Y2La4O9 (100) surface [C2/m, no. 12], d_slab = 13.5 Å; DFT-LDA (remark: doubtful: it includes the strain energy of another functional's geometry); surface energy per unit area 1.6 J m-2
tetragonal indium monotelluride (101) surface [I4/mcm, no. 140], d_slab = 5.5 Å; rev-vdW-DF2; conduction band minimum below the vacuum level 4.4 eV
GaTa2C MAX phase (10-10) surface [P63/mmc, no. 194], d_slab = 10.7 Å; DFT (PBEsol); ⟨dNN⟩ 2.291 Å; distance between the top and bottom atomic planes of the slab 9.491 Å; minimum distance between any two atoms 2.119 Å
SrPb [Cmcm], (010) surface, 6.1 Å film; DFT (PBE); calculated band gap 0.0 eV
WTeO6 [R-3], (10-10) surface, 4.4 Å film; DFT (PBEsol); ionization energy 8.7 eV
In3PAsSb [Cm, no. 8], S_Sb center, 25% S-doped; r2SCAN+D3(BJ); calculated E_LUMO − E_HOMO 0.000 eV
3R-tungsten disulfide [R3m, no. 160], 2D form, number of layers: 1; DFT-LDA; hole effective mass (harmonic mean over directions) 0.421 m_e
stishovite (SiO2) [P42/mnm], N substituting for O, 25% N; mBJ (remark: doubtful); calculated max. energy gap near EF 3.238 eV [lab value: undoped SiO2 (P42/mnm): optical gap 8.75 eV (single crystal, 290 K, optical absorption threshold)]
Zn2BeS2Se [P3m1, no. 156]; DFT (PBEsol); formation energy -0.8 eV/atom
Mg3ZnO4 [P4/mmm]; DFT-LDA (remark: doubtful: it includes the strain energy of another functional's geometry); formation energy -2.8 eV/atom
calcium diazenide [I4/mmm, no. 139], O_N center, on 1 of 16 sublattice sites; DFT (r2SCAN); D(E) averaged from about 0.4 eV below to about 0.4 eV above EF 0.454 states/eV per atom
Al2Ga3As5 [Cm, no. 8]; DFT-LDA; formation energy -0.4 eV/atom
wurtzite HgTe [P63mc], (10-10) surface, 16.0 Å film; PBE+D3(BJ); calculated minimum direct energy gap 0.204 eV [lab value: bulk HgTe (F-43m): band gap 0.0 eV (300 K)]
Ge2SeTe [P21/m, no. 11], 2D form, number of layers: 1; rev-vdW-DF2 (remark: doubtful); me* 0.36 m_e
Ga3InSe3S [P3m1, no. 156], Pb_In center, on 1 of 4 sublattice sites; DFT-LDA (remark: doubtful); total magnetization of the cell 0.000 μB; largest local spin magnetic moment μ_spin 0.000 μB
Zn4CdS4Te (010) surface [R3m, no. 160], d_slab = 4.0 Å; DFT (PBE); surface energy per unit area 0.2 J m-2